We ran vdW-DF-C09 on Al2Si2Y [P-3m1] and found that its volume is 20 Å³/atom. Experimentally, Al2Si2Y (P-3m1) has a volume of 20.06 Å³/atom (diffraction). We ran LAK on Ag3AuMg4Sb4 [P-43m] (remark: doubtful: it includes the strain energy of another functional's geometry) and found that its energy of formation is -0.2 eV/atom. When C4HfNb3 [Pm-3m] is calculated with DFT (PBE), the bulk modulus is 286 GPa. We ran DFT (PBEsol) on perovskite cesium cadmium fluoride (biaxially strained by +2% in the (001) plane) and found that its mean electron mass is 0.40 m_e. We ran DFT (r2SCAN) on L12 scandium trialuminide and found that its volume is 17 Å³/atom. We ran DFT (PBEsol) on MgO2Zn [R3m] (uniaxially strained by +1.5% along [11-20]) and found that its computed band gap is 1.6 eV. When MgO2Zn (alloy, P63mc) is measured, the band gap is 4.5 eV (film). We ran DFT (PBEsol) on rock-salt RbF [Fm-3m] and found that its Poisson's ratio (Hill average) is 0.287, its longitudinal speed of sound in a polycrystal is 3.531 km/s, its transverse speed of sound in a polycrystal is 1.930 km/s and its elastic Debye temperature is 228.5 K. In experiments on it, the Poisson's ratio is 0.299 (rock salt, 295 K, Hill average of single-crystal constants, ultrasonic pulse), the longitudinal speed of sound is 3.416 km/s (rock salt, 295 K, Hill average of single-crystal constants, ultrasonic pulse), the transverse speed of sound is 1.82 km/s (rock salt, polycrystal) and the Debye temperature is 212 K (NaCl structure, 298 K, from elastic constants, from room-temperature elastic constants). We ran DFT (PBEsol) on IrRu [P4/mmm] and found that its bulk modulus is 372 GPa.